Computed values

MoCr3O8 (Cmmm), at 1.5 GPa
functional: DFT-PBE
average volume per atom: 10 Å^3/atom

Cu2HfGeO6 (R3), at 4 GPa
functional: DFT-PBEsol
average volume per atom: 10 Å^3/atom

CuBiSeTe (R3m)
functional: PBE+D3(BJ)
average volume per atom: 31 Å^3/atom

In3N2As (Imm2), -2% biaxial strain in the (001) plane
functional: DFT-PBEsol
average volume per atom: 19 Å^3/atom

CsSrBr3 (Pnma)
functional: PET-OMAD-S (machine-learned potential)
average volume per atom: 39 Å^3/atom

Rb2NbPAs (Immm)
functional: SevenNet-0 (machine-learned potential)
average volume per atom: 31 Å^3/atom

Co2Ni3Si10 (Immm), -1% biaxial strain in the (001) plane
functional: PET-OMat-S (machine-learned potential)
average volume per atom: 13 Å^3/atom

MgCo6Ge6 (P6/mmm)
functional: MACE-MPA-0 (machine-learned potential)
average volume per atom: 13 Å^3/atom
experiment: volume = 13.27 Å³/atom (diffraction)

In2GaSb3 (P3m1), -1% uniaxial strain along [0001]
functional: DFT-PBE
average volume per atom: 34 Å^3/atom

InGaAlSb3 (P3m1)
functional: DFT-PBEsol
average volume per atom: 31 Å^3/atom

PbTiO2S (P4/mmm)
functional: DFT-PBEsol
average volume per atom: 15 Å^3/atom

YSc2InN4 (I-4m2), -1% uniaxial strain along [001]
functional: DFT (LDA)
average volume per atom: 12 Å^3/atom

MoWP2Br2 (P-6m2)
functional: DFT (LDA)
average volume per atom: 18 Å^3/atom

AlB3N2P2 (Cm)
functional: GFN1-xTB (tight binding)
average volume per atom: 10 Å^3/atom

Zr5Co3B (P63/mcm)
functional: DFT-PBE
average volume per atom: 17 Å^3/atom

α-TeO2, -3% biaxial strain in the (100) plane
functional: DFT-PBEsol
average volume per atom: 14 Å^3/atom
experiment: unstrained TeO2 (P41212): volume = 14.66 Å³/atom (diffraction)